First-principles data

CdHg₂Te₂S (Imm2, No. 44) / r2SCAN+rVV10 / cell volume per atom: 31.4 Å³/atom
HgAsP (P3m1, No. 156) / optB86b-vdW / cell volume per atom: 25.3 Å³/atom
thallium hafnium sulfide (TlHf₃S₆) (P3̄m1, No. 164) / DFT-r2SCAN / cell volume per atom: 23.5 Å³/atom
Fe2P-type Pt₂Ge / DFT-r2SCAN / cell volume per atom: 15.5 Å³/atom
Sc₃O₆B (Cm, No. 8) / DFT-r2SCAN / cell volume per atom: 11.2 Å³/atom
Ho2RuZn3 (R-3m) / DFT-r2SCAN / cell volume per atom: 17.7 Å³/atom
BiPS₄ (Ibca, No. 73) / r2SCAN+rVV10 / cell volume per atom: 23.9 Å³/atom; vs measured: volume 24.13 Å³/atom (diffraction)
Bi2Sb2Te3Se3 (R3m) / HSE06+D3 / cell volume per atom: 28.7 Å³/atom
GaSiO₃ (P3̄1m, No. 162) / DFT-r2SCAN / cell volume per atom: 11.5 Å³/atom
CoSr₂TeO₆ (P2₁/c, No. 14) / r2SCAN+U / cell volume per atom: 12.6 Å³/atom
YPdZn intermetallic (Pnma, No. 62) / DFT-r2SCAN / cell volume per atom: 19.4 Å³/atom
SrLa4Zn5 (P4/mmm) / r2SCAN+rVV10 / cell volume per atom: 26.5 Å³/atom